Computed values

r2SCAN+rVV10 gives Ba2PbCeO6 (space group R-3, no. 148) a volume of 16 Å³ per atom. DFT (r2SCAN) gives CuZrN2 (space group P6_3/mmc, no. 194) a volume of 14 Å³ per atom. r2SCAN+D4 predicts that LiCuS (space group Cmcm, no. 63) has a volume of 17 Å³ per atom. DFT (r2SCAN) gives CsTlO2 (space group R-3m, no. 166) a volume of 18 Å³ per atom. DFT (r2SCAN) predicts that V4AuAlC2 (space group P-6m2, no. 187) has a volume of 12 Å³ per atom. r2SCAN+rVV10 gives Li3Be2I7 (space group Cmce) a volume of 30 Å³ per atom. r2SCAN+rVV10 gives SrLa2Pb2As4 (space group P-3m1, no. 164) a volume of 30 Å³ per atom. DFT (r2SCAN) gives Ta3GaB4 (space group P-6m2) a volume of 11 Å³ per atom. hybrid DFT (HSE06) gives Y2ZrMoO8 (space group P4/nbm, no. 125) a volume of 12 Å³ per atom. DFT (r2SCAN) gives cadmium diphosphate (Cd2P2O7) (space group C2/m, no. 12) a volume of 12 Å³ per atom. Experimentally, Cd2P2O7 (P-1) has a volume of 12.12 Å³/atom (292 K, diffraction). r2SCAN+rVV10 predicts that potassium iodate (KIO3) (space group Pna2_1, no. 33) has a volume of 17 Å³ per atom. Experiment gives KIO3 (P1) a volume of 17.78 Å³/atom (diffraction). r2SCAN+rVV10 predicts that Na4WMo3O14 (space group P1, no. 1) has a volume of 12 Å³ per atom.